DFT results

Crystal; Space group; System; Method; Remark; Result; expt.
Au4Pd3; I4/mmm; -; EAM (force field); without LO-TO splitting; highest optical phonon frequency at Γ 175 cm⁻¹; -
AuSnSb (gold tin antimonide); P3m1, no. 156; -; HSE06; -; computed band gap Eg 0.00 eV; -
GaAlSe2; Pnma; -; PBEsol; -; me* 0.33 m0; -
NaInO2 (sodium indium oxide); R3m, no. 160; -; optB86b-vdW; -; E_f -1.77 eV per atom; -
ordered Sc0.5In0.5N; R-3m, no. 166; -; PBEsol; -; static dielectric constant κ 42.6; -
TiAl; Pm-3m; on the lattice of FeAl; r²SCAN; -; "average distance from each atom to its closest neighbor 2.469 Å; Ti-site bond length averaged over the 8 nearest neighbours 2.469 Å"; -
Sr3AsIBr2; P4/mmm, no. 123; -; MS-B86bl; -; computed band gap Eg 1.76 eV; -
TaW3Mo4; Pmmm; -0.75% biaxial strain in the (100) plane; r²SCAN; without LO-TO splitting; highest optical phonon frequency at Γ 278 cm⁻¹; -
CoCrF6 (cobalt chromium fluoride); R-3, no. 148; -; PBEsol+SOC; not the ground state; "DOS within ~0.2 eV of EF 1.437 states/eV per atom; largest atomic spin magnetic moment 2.792 μ_B; largest absolute orbital contribution to an atom's magnetic moment 0.192 μ_B"; -
CaVO3 (calcium vanadium oxide); R3c, no. 161; constrained to the CaNbO3 lattice; r²SCAN; -; net magnetization 0.20 Bohr magnetons per atom; -
Ba3In2O5Se; P4/mmm, no. 123; -; PBEsol; -; lowest ω_opt(Γ) (< 0 if imaginary) 37.04 cm⁻¹; -
CuAu-type CuInS2; -; -; revTPSS; -; atomic volume 21.4 Å³ per atom; CuInS2 (I-42d): volume = 21.04 Å³/atom (diffraction)
B3N2P; I-4m2, no. 119; -1.5% (110) biaxial strain; PET-MAD-S 1.6 (machine-learned potential); -; "orientation-averaged phonon thermal conductivity at 300 K 186.8 W m-1 K-1; in-plane (⊥ c) lattice thermal conductivity at 300 K 214.6 W m-1 K-1; average lattice thermal conductivity of the isotopically pure crystal at 300 K 206.2 W m-1 K-1"; -
In3AlSb3As; Cm, no. 8; -1.5% [100] uniaxial strain, lateral dimensions fixed; LDA; -; "elastic strain energy 2.028 meV/atom; σ (uniaxial, tension positive) -1.385 GPa"; -
HfMoSe2Te2; P-6m2, no. 187; -; HSE06; -; computed band gap Eg 0.00 eV; -
Cd2HgSSe2; P3m1, no. 156; -; MACE-MPA-0 (machine-learned potential); -; E_f -0.48 eV per atom; -
Ag4CaSb2; R-3m; -; PET-OMAD-S (machine-learned potential); -; K0 61 GPa; -
CaScS2; P4/mmm; -; TM; -; "DOS within ~0.2 eV of EF 0.352 states/eV per atom; mean magnitude of the group velocity on the Fermi surface 6.253 10⁵ m/s"; -
Y-Ir-In-Ga compound YIrInGa4; P4/mmm, no. 123; -; r²SCAN; -; electron-phonon resistivity at 300 K 17.3 uOhm cm; -
HZnOF; Pnma, no. 62; under +3% shear between [100] and [010]; LDA; -; "elastic strain energy 0.862 meV/atom; tangential stress 1.026 GPa"; -
NaCdP (sodium cadmium phosphide); P63/mmc, no. 194; -; PET-OMat-S (machine-learned potential); without LO-TO splitting; highest optical phonon frequency at Γ 273 cm⁻¹; -
YNiB2 (yttrium nickel boride); Amm2, no. 38; under 2 GPa; PBEsol; -; "DOS within ~0.2 eV of EF 0.673 states/eV per atom; mean magnitude of the group velocity on the Fermi surface 2.592 10⁵ m/s"; -
LaYSe4 (lanthanum yttrium selenide); C2/m, no. 12; -; PBEsol; doubtful; hole effective mass (harmonic mean over directions) 0.851 m0; -
SnSTe; C2/m, no. 12; (100) in-plane biaxial strain of +1.6%, no out-of-plane cell relaxation; rVV10; -; "DOS within ~0.2 eV of EF 0.356 states/eV per atom; elastic strain energy 4.588 meV/atom; average of the two in-plane principal stresses (tension taken as positive) 1.480 GPa"; -
Pd4Ag4AlGa; Cmmm; -; LDA; doubtful: it includes the strain energy of another functional's geometry; ΔE_mix vs. I4/mmm Pd2Ag2Al and I4/mmm Pd2Ag2Ga -1.357 meV/atom; -
PdSe2F; C2221, no. 20; +2% axial strain in the [100] direction; r²SCAN; -; lowest ω_opt(Γ) (< 0 if imaginary) 61.73 cm⁻¹; -
ReWCr10; C2/m; -; r²SCAN; doubtful; atomic volume 13.0 Å³ per atom; -
Hg2Te2Se3S; Cm, no. 8; -; r2SCAN+D3(BJ); -; "shortest Se–neighbor distance in the first coordination shell 2.516 Å; maximum first-shell bond length around selenium 2.808 Å"; -
ordered ZnSe0.75Te0.25; Cm, no. 8; -; PET-MAD-S 1.6 (machine-learned potential); -; "arithmetic mean of the Voigt and Reuss shear moduli 27.24 GPa; Hill-averaged Young's modulus 70.33 GPa; Hill-averaged Poisson ratio 0.291; longitudinal wave velocity of the polycrystalline aggregate 4.147 km/s; aggregate shear-wave velocity VS 2.252 km/s; ΘD (elastic) 258.6 K"; -
SrMg2Sb2 (strontium magnesium antimonide); I4/mmm, no. 139; -; SCAN; -; computed minimum direct band gap 1.157 eV; -
PtTiTe3S; P3m1; -; r2SCAN+D3(BJ); -; atomic volume 24.9 Å³ per atom; -
ZnP (zinc phosphide); P-1, no. 2; -; r²SCAN; -; atomic volume 18.2 Å³ per atom; -